Computed values

| Crystal | Space group | Case | Theory | Remark | Result | experiment |
|---|---|---|---|---|---|---|
| titanium triselenide(10-1) slab | P21/m, no. 11 | - | r2SCAN+rVV10 | - | surface energy σ 0.27 J m⁻² | - |
| Ca3Ga3Ge2TaO14(10-10) slab | P321, no. 150 | - | r2SCAN meta-GGA | - | ionization potential (IP) 6.89 eV | - |
| MnGa2 | P4/mmm | - | r2SCAN meta-GGA | - | particle elongation (Gibbs–Wulff construction) 1.1; particle flatness (Wulff model) 1; Wulff area fraction of the main facet family 31 %; area-averaged γ of the equilibrium crystal shape (ECS) 1.267 J m⁻²; energy of formation for a particle 5 nanometres in size 0.000 eV per atom; equilibrium morphology sphericity 0.95 | - |
| Ba2ZnO3 | C2/c, no. 15 | Br_i defect | the study of a defect in HSE06 (with r2SCAN's lattice and size correction) | - | donor level below the CBM (HSE06) 3.40 eV; HSE06 defect acceptor level above the VBM 1.60 eV; distance of the deepest charge transition level from the closer band edge, calculated with HSE06 1.60 eV | - |
| Sc6SeS5 | C2/m | neutral S vacancy, S-rich | r2SCAN meta-GGA | - | E_form 4.33 eV | - |
| Sr8Fe8O23 | I4/mmm | - | r2SCAN+U | - | volume per atom 11.8 A^3/atom | volume 11.79 Å³/atom (diffraction) |
| CuInSnS4 thiospinel(001) slab | Imma, no. 74 | - | r2SCAN meta-GGA | - | surface energy σ 0.49 J m⁻² | - |
| BiAsTe3 | Pnma, no. 62 | - | r2SCAN+D4 | - | volume per atom 33.4 A^3/atom | - |
| CuGeAsTe(0001) slab | R3m, no. 160 | - | RPBE | - | DFT-RPBE adsorption energy E_ads of N 1.53 eV | - |
| V15GeP64 | C2 | - | r2SCAN meta-GGA | - | formation energy -0.40 eV per atom | - |
| PrAsO3 | P21/m, no. 11 | - | HSE06 hybrid DFT | 4f levels left out | computed bandgap 3.93 eV | - |
| pyrochlore Lu2Ru2O7 | - | K_i defect | r2SCAN meta-GGA | with one Lu atom pushed out of its site, may include the filling of a band | binding energy of an extra potassium atom to the host lattice -3.39 eV; voltage for inserting one potassium atom -3.39 V | - |